Simulation summary

## wurtzite ZnTe, applied [1$\bar{1}$00]–[11$\bar{2}$0] shear of +2.25%
r²SCAN results
avg. NN distance r$_{NN}$: 2.640 angstrom
shortest Te nearest-neighbour distance: 2.640 angstrom
largest Te–ligand distance in the first coordination shell: 2.653 angstrom

## Zn$_{5}$Cd$_{2}$Te$_{7}$ in No. 160
r²SCAN results
minimum optical phonon frequency ω$_{min}$ at the Γ point (imaginary modes negative): 20.06 cm^-1
orientation-averaged phonon thermal conductivity at 300 K: 5.365 W/(m K)
lattice thermal conductivity perpendicular to the c axis at 300 K: 6.107 W/(m K)
c-axis κ$_{lat}$ at 300 K: 3.879 W/(m K)
average lattice thermal conductivity of the isotopically pure crystal at 300 K: 5.509 W/(m K)

## CoC$_{2}$N$_{2}$S$_{2}$ in No. 12
HSE06 results
computed bandgap energy: 2.8 eV
measured: band gap 3.2 eV (powder, diffuse reflectance)

## AlZnCuTi in No. 47
LDA results
minimum optical phonon frequency ω$_{min}$ at the Γ point (imaginary modes negative): 152.2 cm^-1